According to rev-vdW-DF2, a sheet of MgSn3O4 [I4mm] (1 layer) has a formation energy per atom of -1.61 eV/atom. At the DFT (PBEsol) level, Hg2SSe [P3m1] shows a formation energy per atom of -0.20 eV/atom. According to DFT (PBE), CdHg4Se5 [I-4m2] has a formation energy per atom of -0.28 eV/atom. Experiment gives BP (phase not stated) a formation enthalpy of -27.6 kcal/mol (298 K, crystalline, fluorine bomb calorimetry). According to DFT (PBEsol), wurtzite BP [P6_3mc] has a formation energy per atom of -0.43 eV/atom. When I3La (orthorhombic, Cmcm) is measured, the formation enthalpy is -700 kJ/mol. According to PET-OMat-S+D3(BJ) (machine-learned potential), I3La [R-3] has a formation energy per atom of -1.82 eV/atom. At the DFT (PBEsol) level, GeMoSi3W [Amm2] shows a formation energy per atom of -0.41 eV/atom. According to PET-OMat-S (machine-learned potential), Cd2Ni3Sn2 [C2/m] has a formation energy per atom of -0.10 eV/atom. At the DFT (PBE) level, NbCoTe2 [P21/c] (remark: doubtful: it includes the strain energy of another functional's geometry) shows a formation energy per atom of -0.27 eV/atom. According to PET-MAD-S 1.6 (machine-learned potential), a sheet of TiSSe [P-3m1] (1 layer) (remark: doubtful: it includes the strain energy of another functional's geometry) has a formation energy per atom of -1.25 eV/atom. According to DFT (PBEsol), CdNa2Si [F-43m] (remark: doubtful: it includes the strain energy of another functional's geometry) has a formation energy per atom of 0.06 eV/atom. According to MACE-MPA-0+D3(BJ) (machine-learned potential), AlO3Sc [R-3] has a formation energy per atom of -3.46 eV/atom. At the revPBE+D3(BJ) level, BaSiN2 [Cmce] (remark: doubtful: it includes the strain energy of another functional's geometry) shows a formation energy per atom of -1.30 eV/atom. When InTe (I4/mcm) is measured, the formation enthalpy is -17.2 kcal/mol (298 K). At the MACE-MPA-0+D3(BJ) (machine-learned potential) level, InTe [P6_3/mmc] shows a formation energy per atom of -0.27 eV/atom. According to DFT (PBE), Al10As2P3Sb5 [Pm] (remark: doubtful: it includes the strain energy of another functional's geometry) has a formation energy per atom of -0.34 eV/atom. At the DFT (r2SCAN) level, K8O12Si3Sn [Pm] (remark: doubtful) shows a formation energy per atom of -2.26 eV/atom. According to DFT (PBE), Mg7Zn [P-6m2] has a formation energy per atom of -0.01 eV/atom. When NNaO3 (R-3c) is measured, the formation enthalpy is -468 kJ/mol (298 K). According to MACE-MPA-0+D3(BJ) (machine-learned potential), nitratine (NNaO3) [R-3c] has a formation energy per atom of -1.18 eV/atom. Measurements on Cl6Rb2Sn (Fm-3m) find a formation enthalpy of -1529 kJ/mol (powder, 298 K, solution calorimetry). According to DFT (r2SCAN), vacancy-ordered double perovskite Cl6Rb2Sn (remark: doubtful: it includes the strain energy of another functional's geometry) has a formation energy per atom of -1.76 eV/atom. According to MACE-MPA-0 (machine-learned potential), TiTaSi4 [C2/m] has a formation energy per atom of -0.47 eV/atom. According to DFT (PBEsol), Co3Cu [Pm-3m] has a formation energy per atom of 0.13 eV/atom. According to DFT (PBE), SiGe [Amm2] has a formation energy per atom of 0.02 eV/atom. According to PET-OMat-S+D3(BJ) (machine-learned potential), a two-dimensional (2D) nanosheet of MoSeTe [P3m1] (1 layer) has a formation energy per atom of -0.34 eV/atom. At the DFT (PBEsol) level, AlAsGa4P3Sb [Cm] shows a formation energy per atom of -0.33 eV/atom. At the PET-OMat-S (machine-learned potential) level, CdMnTe2 [P-3m1] shows a formation energy per atom of -0.18 eV/atom.